{"formula": "tsumoite (bismuth monotelluride)", "case": "biaxially strained by -0.8% in the (0001) plane", "xc": "PET-MAD-S 1.6+D3(BJ) (machine-learned potential)", "volume [Å³ per atom]": 34.6, "experiment": "unstrained BiTe (P-3m1): volume 33.94 Å³/atom (diffraction)"}
{"formula": "GaAlPBi", "sg": "#25", "xc": "PET-OMat-S (machine-learned potential)", "volume [Å³ per atom]": 26.6}
{"formula": "Gd2Mn2O5 (gadolinium manganese oxide)", "sg": "#55", "xc": "PBE+U", "volume [Å³ per atom]": 14.4}
{"formula": "ordered In0.5Ga0.5P0.5As0.5", "sg": "#156", "xc": "PBE+D3(BJ)", "volume [Å³ per atom]": 24.2}